Computed values

| compound | symmetry | case | method | remark | result | observed |
|---|---|---|---|---|---|---|
| MgYRh2Ge2 | P-3m1 | - | DFT (LDA) | - | D(E) averaged from about 0.2 eV below to about 0.2 eV above EF 0.426 states/eV per atom | - |
| Nb2Co7 | C2/m | +0.8% biaxial strain in the (100) plane | DFT-r2SCAN | - | D(E) averaged from about 0.2 eV below to about 0.2 eV above EF 1.164 states/eV per atom; spin polarization near EF -50.07 %; highest spin magnetic moment among all atomic sites 1.595 μB | - |
| Sn2PtS3Se3 | P3m1 | +0.5% uniaxial strain along [1-100] | HSE06+D3 | - | volume per atom 23.2 Å³/atom | - |
| Pd5Cu | Cmmm | +1.5% biaxial strain in the (001) plane | MEAM (force field) | - | strain energy per atom 2.366 meV per atom; average in-plane normal stress (+ tensile, − compressive) 1.708 GPa | - |
| CrSi | P213 | +3% biaxial strain in the (110) plane | PET-OMat-S (machine-learned potential) | - | volume per atom 12.6 Å³/atom | unstrained CrSi (P213): volume 12.33 Å³/atom (diffraction) |
| TiCo2P2 | I4/mmm | on the lattice of ZrCo2P2 | DFT-PBEsol | - | average nearest-neighbor distance 2.317 Å; mean distance d_avg of the 16 nearest atoms from the Ti site 2.886 Å | - |
| Co4Cu3Pd | P-6m2 | - | DFT-PBEsol | - | D(E) averaged from about 0.2 eV below to about 0.2 eV above EF 1.107 states/eV per atom; spin polarization near EF -71.92 %; highest spin magnetic moment among all atomic sites 1.695 μB | - |
| Ru3CoCu6Al2 | Cm | +4.5% uniaxial strain along [010] | DFT-PBEsol | - | D(E) averaged from about 0.4 eV below to about 0.4 eV above EF 0.731 states/eV per atom; spin polarization near EF -20.43 %; highest spin magnetic moment among all atomic sites 1.579 μB; strain energy per atom 6.807 meV per atom; tension-positive uniaxial stress 4.367 GPa | - |
| R-phase NiTi | P-3 | - | DFT-r2SCAN | - | D(E) averaged from about 0.4 eV below to about 0.4 eV above EF 1.079 states/eV per atom | - |
| CO2 | Pnma | at 2 GPa | r2SCAN+D3(BJ) | without LO-TO splitting | highest Γ-point phonon frequency 2428 1/cm | CO2 (alpha-CO2 (cubic), Pa-3): highest zone-centre phonon 2344 cm⁻¹ (film, 65 K, infrared transmission spectroscopy) |
| GeS2 | P42/nmc | +3% uniaxial strain along [001] | r2SCAN+D3(BJ) | - | strain energy per atom 1.424 meV per atom; tension-positive uniaxial stress 0.646 GPa | - |
| TaW3 | Immm | +1.5% biaxial strain in the (100) plane | EAM (force field) | - | volume per atom 16.6 Å³/atom | - |
| MoS2 | R-3m | - | r2SCAN-L | - | computed VBM–CBM gap 0.00 eV | - |
| AgGa3As2Te2 | P-4m2 | - | PET-MAD-S 1.6 (machine-learned potential) | - | volume per atom 26.6 Å³/atom | - |
| Pt7Cu | Fm-3m | at 5 GPa | HSE12 | - | D(E) averaged from about 0.2 eV below to about 0.2 eV above EF 0.590 states/eV per atom | - |
| Nb3VSe8 | P-6m2 | - | r2SCAN+D3(BJ) | - | D_calc 6.113 g/cm^3; average nearest-neighbor distance 2.578 Å; cell length a 3.442 Å; lattice constant c 25.45 Å; mean distance d_avg of the 3 nearest atoms from the Se site 2.579 Å | - |
| Ta3P4 | Immm | - | PET-OMat-S (machine-learned potential) | - | lowest Γ-point phonon frequency excluding acoustic modes (imaginary reported as negative) 71.42 1/cm | - |
| Zr2VSb | P4/mmm | - | DFT-r2SCAN | - | D_calc 7.331 g/cm^3; average nearest-neighbor distance 2.972 Å; cell length a 3.610 Å; lattice constant c 6.172 Å; mean distance d_avg of the 10 nearest atoms from the V site 2.986 Å | - |
| GeCl3 | R-3 | at 1 GPa | evGW0@r2SCAN | - | computed VBM–CBM gap 6.93 eV | - |
| SrMgAg5 | I-4m2 | -0.5% biaxial strain in the (001) plane | DFT-PBEsol | - | volume per atom 19.9 Å³/atom | - |
| In2Al2SeS3 | C2/m | - | vdW-DF3-opt2 | - | D(E) averaged from about 0.4 eV below to about 0.4 eV above EF 0.081 states/eV per atom | - |
| CuPtCo2O4 | P2/c | at 2 GPa | DFT-PBEsol | - | computed VBM–CBM gap 0.00 eV | - |
| Cd2Zn5Se7 | R3m | - | MACE-MPA-0 (machine-learned potential) | - | elastic stiffness constant C44 16.89 GPa; Hill-averaged Poisson ratio 0.323; speed of sound (longitudinal, polycrystalline) 3.882 km s⁻¹; polycrystalline transverse sound velocity 1.986 km s⁻¹; ΘD (elastic) 225.1 K | - |
| Ti2V3Rh | R-3m | on the lattice of Hf2V3Rh | DFT-r2SCAN | - | average nearest-neighbor distance 2.717 Å; mean distance d_avg of the 16 nearest atoms from the Ti site 3.054 Å | - |
| ZrSe2 | R-3m | - | r2SCAN+rVV10 | - | volume per atom 26.4 Å³/atom | - |
| C2Cl4N3P | Cmcm | -0.75% biaxial strain in the (010) plane | HSE06+D3 | - | cell length a 7.235 Å; b 12.93 Å; lattice constant c 8.701 Å; D_calc 1.948 g/cm^3; average nearest-neighbor distance 1.553 Å; shortest C–neighbor distance in the first coordination shell 1.306 Å | - |
| TaS2 | - | atomically thin sheet, -1.2% uniaxial strain in its plane, at right angles to a shortest lattice vector | DFT (LDA) | - | D(E) averaged from about 0.2 eV below to about 0.2 eV above EF 0.791 states/eV per atom | - |
| In3Sb2As | I4/mmm | - | r2SCAN+D3(BJ) | - | D(E) averaged from about 0.2 eV below to about 0.2 eV above EF 0.543 states/eV per atom | - |
| Y2TaNbSn2 | P-4m2 | - | HSE03 | without LO-TO splitting | highest Γ-point phonon frequency 211 1/cm | - |
| TiPdGe | P-62m | +1% uniaxial strain along [1-100] | DFT-PBEsol | - | D(E) averaged from about 0.2 eV below to about 0.2 eV above EF 0.516 states/eV per atom; strain energy per atom 0.688 meV per atom; tension-positive uniaxial stress 1.553 GPa | - |
| HfZr2Pt2NiAl3 | Cm | - | DFT-r2SCAN | - | D_calc 9.683 g/cm^3; average nearest-neighbor distance 2.614 Å; cell length a 14.09 Å; b 7.075 Å; lattice constant c 7.083 Å; lattice parameter β (conventional cell) 120.1 deg | - |
| InSbO2 | R-3m | - | MS0 | - | ΔHf -1.27 eV atom⁻¹ | - |